Calculated properties

According to GGA-PBE, chalcopyrite SnZnAs2 (I-42d, #122) has a volume of 26.3 Å³ per atom. In experiments on it, the volume is 25.04 Å³/atom (diffraction).
According to MS2, tetragonal Mn2B (I4/mcm, #140) has a volume of 9.2 Å³ per atom. Measurements on Mn2B (I4/mcm) find a volume of 9.29 Å³/atom (diffraction).
At the DFT-LDA level, AgGdGe (P-62m, #189) shows a volume of 19.7 Å³ per atom. Experiment gives it a volume of 20.92 Å³/atom (diffraction).
According to PBE+D3, YCsTe3O8 (R-3, #148) has a volume of 17.5 Å³ per atom. When it is measured, the volume is 17.48 Å³/atom (298 K, diffraction).
At the r2SCAN+D4 level, AuCu3-type Pd3Y shows a volume of 17.0 Å³ per atom. Experiment gives it a volume of 16.74 Å³/atom (diffraction).
At the vdW-DF2 level, eta-Sn4Au (Ccce, #68) shows a volume of 30.4 Å³ per atom. In the lab, Sn4Au (Aea2) shows a volume of 24.84 Å³/atom (diffraction).
According to MS2, CsCl-type RhY has a volume of 19.8 Å³ per atom. In experiments on it, the volume is 19.77 Å³/atom (diffraction).
At the revPBE+D3 level, Tl2S (R3) shows a volume of 29.1 Å³ per atom. When it is measured, the volume is 28.71 Å³/atom (diffraction).
At the r2SCAN+rVV10 level, ZrGeTe4 (Cmc2_1, #36) shows a volume of 29.9 Å³ per atom. Experimentally, it has a volume of 29.04 Å³/atom (150 K, diffraction).
According to SCAN, B2 TiRu (Pm-3m) has a volume of 14.3 Å³ per atom. Experiment gives it a volume of 14.47 Å³/atom (diffraction).
At the RPBE level, perovskite MnRbF3 shows a volume of 16.9 Å³ per atom.
According to AM05, Au2Lu (I4/mmm, #139) has a volume of 19.3 Å³ per atom.
According to MS2, α-Sb5O7I has a volume of 19.4 Å³ per atom. Experimentally, it has a volume of 19.20 Å³/atom (diffraction).
According to MS2, CeVO4 (I41/amd) has a volume of 14.6 Å³ per atom. When CeVO4 (I41/amd) is measured, the volume is 14.62 Å³/atom (diffraction).
At the revPBE level, AlAs shows a volume of 23.9 Å³ per atom. Experimentally, it has a volume of 22.67 Å³/atom (diffraction).
According to HSEsol, monoclinic CdSiO3 has a volume of 12.4 Å³ per atom. When CdSiO3 (P21/c) is measured, the volume is 12.62 Å³/atom (293 K, diffraction).
At the rev-vdW-DF2 level, A15 Zr3Au (Pm-3n) shows a volume of 20.6 Å³ per atom. In experiments on Zr3Au (Pm-3n), the volume is 20.64 Å³/atom (diffraction).
According to r2SCAN meta-GGA, rhombohedral SbI3 (R-3, #148) has a volume of 44.4 Å³ per atom. Experimentally, it has a volume of 42.20 Å³/atom (diffraction).
At the r2SCAN+rVV10 level, Ca2AlNbO6 (P21/c) shows a volume of 11.0 Å³ per atom.
At the revPBE level, Sn3MgCs2Se8 (P2_12_12_1, #19) (remark: it relaxed far from the starting structure) shows a volume of 42.7 Å³ per atom. Experiment gives it a volume of 33.29 Å³/atom (293 K, diffraction).
At the revPBE+D3 level, Fe2SrAs2 (I4/mmm, #139) shows a volume of 17.8 Å³ per atom. In experiments on it, the volume is 19.04 Å³/atom (diffraction).
At the MS2 level, orthorhombic BaI2 shows a volume of 42.8 Å³ per atom. Measurements on BaI2 (Pnma) find a volume of 42.18 Å³/atom (diffraction).
At the optB86b-vdW level, blue vitriol (CuSO4·5H2O) shows a volume of 8.6 Å³ per atom. Measurements on it find a volume of 8.72 Å³/atom (diffraction).
According to GGA-PBEsol, OsO2 (P4_2/mnm, #136) has a volume of 10.6 Å³ per atom. Experimentally, it has a volume of 10.75 Å³/atom (diffraction).